Calculated properties

Formula	Symmetry	Case	measured	Functional	Remark	Average volume per atom [Å3/atom]
GaScN₂	P-4m2, no. 115	-	-	PBEsol	-	12.8
W₂S₃Se	Pmc2₁, no. 26	-	-	GFN1-xTB (tight binding)	-	17.4
In4Ga2P3Sb3	P3m1	-	-	PET-MAD-S 1.6 (machine-learned potential)	-	28.2
MgZnO₂	P3m1, no. 156	+3.6% biaxial strain in the (0001) plane	-	rigid-ion Morse (force field)	doubtful: it relaxed to a cell whose proportions differ from the given one's by over 8%	10.7
Ga4AlAs5	Imm2	-1.5% uniaxial strain along [100]	-	GFN1-xTB (tight binding)	-	23.4
NiZnVO₄	Cmcm, no. 63	-	-	PBE+U	-	11.7
CuAu-I ordered InGaAs₂	P-4m2, no. 115	-	-	PET-OMat-S (machine-learned potential)	-	26.7
InCo	Pm-3m	-	-	PBEsol	-	14.5
TaSiCSn	Pmm2, no. 25	at 5 GPa	-	PBEsol	-	16.0
CdZn3SeTe3	P3m1	at 3 GPa	-	PET-OMat-S (machine-learned potential)	-	27.9
NaBiH₆	R-3, no. 148	-1.5% biaxial strain in the (0001) plane	-	MACE-MPA-0 (machine-learned potential)	-	14.3
Y₂PdInGe₄	P4/mmm, no. 123	-	-	PBEsol	-	19.2
MnFeCoNi5	Pmmm	-	-	PBEsol	-	10.7
MgZn₆O₇	Imm2, no. 44	+2% biaxial strain in the (001) plane	-	rigid-ion Morse (force field)	-	11.8
Mo₂NbCN₂	Pm, no. 6	-1.2% biaxial strain in the (001) plane	-	PET-MAD-S 1.6 (machine-learned potential)	-	11.0
Cd₂InGaO₅	P6₃/mmc, no. 194	-	-	PBE	-	14.1
GeSi₂	C2/m, no. 12	+1.5% biaxial strain in the (001) plane	-	GFN1-xTB (tight binding)	-	23.2
Co4B3	C2/c	+1.5% uniaxial strain along [010]	-	PBEsol	-	8.1
rutile NbO₂	P4₂/mnm, no. 136	-	NbO2 (I41/a): volume = 11.71 Å³/atom (diffraction)	PBE	-	11.9
Sn5MgO6	P4mm	at 2 GPa	-	PET-MAD-S 1.6+D3(BJ) (machine-learned potential)	-	16.4
LuOCl	P4/nmm	-	-	MACE-MPA-0 (machine-learned potential)	-	15.8
Ta3VC4	P21/m	-2% biaxial strain in the (001) plane	-	PBEsol	-	10.2
AlSb	Cmcm, no. 63	-	AlSb (F-43m): volume = 28.86 Å³/atom (diffraction)	PBE+D3(BJ)	-	22.7
PbSnO₃	Pm-3m, no. 221	at 5 GPa	PbSnO3 (Fd-3m) at ambient pressure: volume = 15.39 Å³/atom (diffraction)	rev-vdW-DF2	-	13.3